Calculated properties

DFT (PBE) predicts that CuAuSn in No. 139 ((110) in-plane biaxial strain of -4.5%) has an average volume per atom of 18.5 Å³/atom.
MACE-MPA-0 (machine-learned potential) gives MnGe3S2Se2 in No. 44 ((001) in-plane biaxial strain of -3%) an average volume per atom of 20.0 Å³/atom.
SevenNet-l3i5 (machine-learned potential) gives Nb3ZrO8 in No. 65 an average volume per atom of 10.8 Å³/atom.
DFT (PBE) predicts that ordered Sn0.5Ge1.5SiN4 in No. 6 has an average volume per atom of 12.6 Å³/atom.
DFT (PBE) gives Na2YAuCl6 in No. 225 an average volume per atom of 30.2 Å³/atom.
Stillinger-Weber (force field) predicts that CdZnSSe in R3m (-1% biaxial strain in the (0001) plane) has an average volume per atom of 23.3 Å³/atom.
DFT (PBE) predicts that ordered InP0.625As0.375 in No. 6 has an average volume per atom of 27.6 Å³/atom.
MACE-MPA-0 (machine-learned potential) gives CuAuSn8 in No. 21 an average volume per atom of 25.4 Å³/atom.
DFT (PBEsol) predicts that Ti2RuFeO6 in No. 146 (at a pressure of 4.5 GPa) has an average volume per atom of 9.4 Å³/atom.
SevenNet-l3i5+D3(BJ) (machine-learned potential) predicts that ordered Rb0.5Na0.5TaO3 in No. 123 has an average volume per atom of 12.9 Å³/atom.
DFT (PBEsol) predicts that CrTi2HfN4 in No. 47 ((001) in-plane biaxial strain of -2%) has an average volume per atom of 9.4 Å³/atom.
PET-MAD-S 1.6 (machine-learned potential) predicts that half-Heusler MgCuSb in No. 216 ((001) in-plane biaxial strain of -0.75%) has an average volume per atom of 19.5 Å³/atom. Measurements on unstrained MgCuSb (F-43m) find a volume of 19.55 Å³/atom (diffraction).
SevenNet-l3i5 (machine-learned potential) predicts that Pd2Ni6GeSi3 in Pm has an average volume per atom of 12.3 Å³/atom.
optB88-vdW predicts that rhombohedral GeSe in R3m has an average volume per atom of 24.7 Å³/atom. As measured, GeSe (Pnma) has a volume of 22.91 Å³/atom (diffraction).
DFT (PBEsol) predicts that FeCo4 in No. 139 (-1% [100] uniaxial strain) has an average volume per atom of 10.5 Å³/atom.
PET-OMAD-S+D3(BJ) (machine-learned potential) predicts that GaAlP2 in Pmn21 (+3% biaxial strain in the (001) plane) has an average volume per atom of 20.3 Å³/atom.
r2SCAN meta-GGA predicts that CuBiOTe in No. 129 ((100) in-plane biaxial strain of +1%) has an average volume per atom of 19.8 Å³/atom.
DFT (PBE) gives ordered In0.5Al0.5N in No. 33 an average volume per atom of 13.1 Å³/atom.
MACE-MPA-0 (machine-learned potential) predicts that Ca3Mn2O7 in No. 63 ((001) in-plane biaxial strain of -3.6%) has an average volume per atom of 11.1 Å³/atom. As measured, unstrained Ca3Mn2O7 (Cmcm) has a volume of 11.21 Å³/atom (diffraction).
DFT (PBE) predicts that Ge2BiGa3S8 in No. 21 has an average volume per atom of 20.8 Å³/atom.
DFT-LDA gives YScAlInN4 in No. 8 an average volume per atom of 11.6 Å³/atom.
DFT (PBE) predicts that Li2MgMn3O8 in No. 166 ((0001) in-plane biaxial strain of -0.8%) has an average volume per atom of 10.0 Å³/atom.
DFT-LDA gives B2NSb in P3m1 an average volume per atom of 13.5 Å³/atom.
DFT (PBEsol) gives CuInTe2 in No. 166 an average volume per atom of 23.9 Å³/atom. As measured, CuInTe2 (I-42d) has a volume of 29.33 Å³/atom (diffraction).